SevenNet-0 (machine-learned potential) predicts that rhombohedral ordered Al0.125Sc0.875N [R-3m] has a volume of 11.1 Å³/atom.

DFT (PBEsol) predicts that rhombohedral Sc3VRu4 [R-3m] ((0001) biaxial strain, ε = -0.75%) has a volume of 15.0 Å³/atom.

DFT-LDA predicts that rhombohedral Ta2W3Mo2 [R-3m] ((0001) biaxial strain, ε = +2%) has a volume of 16.1 Å³/atom.

PET-OMat-S (machine-learned potential) predicts that hexagonal Hf3Zr3AgSb2 [P-62m] has a volume of 22.1 Å³/atom.

HSE06 hybrid DFT predicts that triclinic TlC4O2F2 [P-1] (uniaxially strained by -0.75% along [010]) (remark: doubtful: it relaxed to a cell whose proportions differ from the given one's by over 8%) has a volume of 14.9 Å³/atom. Experiment gives unstrained TlC4O2F2 (P-1) a volume of 13.59 Å³/atom (293 K, diffraction).

r2SCAN meta-GGA predicts that TaV3Co4Ge4 [Pm] has a volume of 12.9 Å³/atom.

SevenNet-l3i5 (machine-learned potential) gives tetragonal Ta3Cr2 [I4/mmm] a volume of 15.6 Å³/atom.

HSE06 hybrid DFT predicts that Ruddlesden-Popper Sr2SnO4 [I4/mmm] has a volume of 14.8 Å³/atom.